SrLaAlO4 [I4mm] by HSE → calculated bandgap energy 4.56 eV
MoTeSe [P31c] by HSE → calculated bandgap energy 1.40 eV
ordered RuTe$_{0.25}$Se$_{1.75}$ [R3] by r2SCAN+rVV10 → calculated bandgap energy 0.42 eV
Ag6HgAl6O13 [P-1] by HSE → calculated bandgap energy 2.29 eV
ordered Sn$_{0.2}$Ge$_{0.8}$ [I4$_1$/a] by HSE → calculated bandgap energy 0.44 eV
Ba$_3$SiO [Pnma] by r2SCAN+rVV10 → calculated bandgap energy 0.42 eV [lab value: band gap 0.62 eV (orthorhombic inverse perovskite, ceramic, 300 K, diffuse reflectance)]
VAg$_3$S$_4$ [Pmc2$_1$] by HSE → calculated bandgap energy 1.32 eV
CdTa$_4$C$_2$ [P6$_3$/mmc] by r²SCAN → calculated bandgap energy 0.00 eV